cubic BaFeO3, -1.2% biaxial strain in the (111) plane by PBEsol => net magnetization 0.69 μB/atom; vs experimental value: unstrained BaFeO3 (cubic perovskite, Pm-3m): saturation moment per atom 0.7 μB (powder, in a saturating field, magnetisation)
Mg2NF in I41/amd, +2% biaxial strain in the (110) plane by GW (G0W0 from PBEsol) => computed energy gap 3.86 eV
Pd5Tl in Cmmm by r2SCAN (remark: without LO-TO splitting) => highest phonon wavenumber at q = 0 (without LO–TO splitting) 191 cm^-1
rutile HfO2 in P42/mnm, at 2.5 GPa by PET-OMat-S (machine-learned potential) => wavenumber of the lowest-lying optical phonon at the Brillouin zone centre (negative if imaginary) 91.11 cm^-1
Mg2ZrO4 in Pbam by r2SCAN-L => effective mass of electrons 1.36 m0
ScMnPb in P6_3/mmc by r2SCAN => stiffness matrix element C13 28.65 GPa, stiffness matrix element C33 107.1 GPa, stiffness matrix element C44 41.42 GPa, maximum phonon frequency at Γ (simulation cell) 198.2 cm^-1, largest on-site spin moment 3.966 μB, energy relative to the composition-weighted average of Sc2Pb and Mn2Pb in their P63/mmc forms -128.0 meV atom⁻¹
gadolinium orthogallate (GdGaO3) in R-3c, on the lattice of GdAlO3 by r2SCANh => net magnetization 1.40 μB/atom
Fr2AgGaF6 in Fm-3m by r2SCAN+D3(BJ)-ATM => effective mass of electrons 0.42 m0
CaRhCoP2 in I-4m2, +1.5% shear strain between [110] and [001] by r2SCAN (remark: without LO-TO splitting) => highest phonon wavenumber at q = 0 (without LO–TO splitting) 360 cm^-1
V2CdCl6 in C2/m by rVV10 (remark: not the ground state) => VRH shear modulus G 12.73 GPa, Hill Young's modulus EH 33.02 GPa, largest on-site spin moment 2.564 μB, ν_VRH 0.297
LiTaIrAl in F-43m, +1.5% biaxial strain in the (001) plane by PBEsol => wavenumber of the lowest-lying optical phonon at the Brillouin zone centre (negative if imaginary) 164.5 cm^-1
Ag2Ni3In in R-3m by HSE06 => computed energy gap 0.00 eV
PbLa2TiO6 in R-3 by r2SCAN => wavenumber of the lowest-lying optical phonon at the Brillouin zone centre (negative if imaginary) 72.86 cm^-1
Ga6PAs2Sb3 in P3m1 by r2SCAN => wavenumber of the lowest-lying optical phonon at the Brillouin zone centre (negative if imaginary) 34.20 cm^-1, average lattice thermal conductivity at 300 K 18.38 W/(m·K), phonon thermal conductivity κph in the plane normal to c at 300 K 20.80 W/(m·K), lattice thermal conductivity (κxx + κyy + κzz)/3 at 300 K with one isotope per element 18.78 W/(m·K)
CrO in P42/mmc by PBEsol (remark: not the ground state) => volume 11.2 A^3/atom
Zr3PtNi2Zn3 in P-62m by AM05 => formation energy -0.57 eV atom⁻¹
BePbSb2 in I-42d by PET-OMAD-S (machine-learned potential) => volume 28.6 A^3/atom
TaRuN in P4/nmm by optPBE-vdW => formation energy -0.64 eV atom⁻¹
In2PbGeI4Br2 in Cm by r2SCAN => formation energy -0.72 eV atom⁻¹
Ta2Ti2CN in P3m1 by PBEsol => wavenumber of the lowest-lying optical phonon at the Brillouin zone centre (negative if imaginary) 44.42 cm^-1
SrCu2Zn in R-3m by r2SCAN => room-temperature resistivity 10.7 μΩ-cm
Sc2ZnSnO6 in R3 by rigid-ion Morse (force field) (remark: without LO-TO splitting) => highest phonon wavenumber at q = 0 (without LO–TO splitting) 760 cm^-1
Nb2WTiC4 in Cm by PET-OMat-S (machine-learned potential) => VRH shear modulus G 119.6 GPa, Hill Young's modulus EH 312.2 GPa, ν_VRH 0.305, isotropic aggregate VP 7.031 km/s, shear sound speed (polycrystalline) 3.722 km/s, Debye temperature from elastic wave velocities 553.7 K
alpha-SnS in Pnma, -1% uniaxial strain along [001] by r2SCAN => longest S bond length in the first coordination shell 2.646 Å, average transverse strain 0.291 %
Ni3PtAl4 in Pmmm by PBEsol => formation energy -0.73 eV atom⁻¹
Heusler TiPd2Sn in Fm-3m by PBEsol => D(E) averaged from about 0.2 eV below to about 0.2 eV above EF 0.618 states/eV per atom, mean Fermi speed 3.378 10⁵ m/s
ScPt3Al2 in P4/mmm by rSCAN => computed energy gap 0.00 eV
SrRhGa in P4/nmm, +1.5% biaxial strain in the (001) plane by PBEsol+DMFT => computed energy gap 0.00 eV
RbKCaPbO4 in P2/m by optB88-vdW => formation energy -2.00 eV atom⁻¹
BSiGeP in Cc by MACE-MPA-0 (machine-learned potential) => VRH shear modulus G 51.51 GPa, Hill Young's modulus EH 134.2 GPa, maximum phonon frequency at Γ (simulation cell) 494.5 cm^-1, energy relative to the composition-weighted average of BSi2P and BGe2P in their I-42d forms -5.163 meV atom⁻¹, ν_VRH 0.302, HV (empirical estimate) 7.778 GPa
TlBiF6 in R-3m by r2SCAN => volume 17.3 A^3/atom
Mg3HfTi2N6 in C2/m by PBEsol => wavenumber of the lowest-lying optical phonon at the Brillouin zone centre (negative if imaginary) 62.74 cm^-1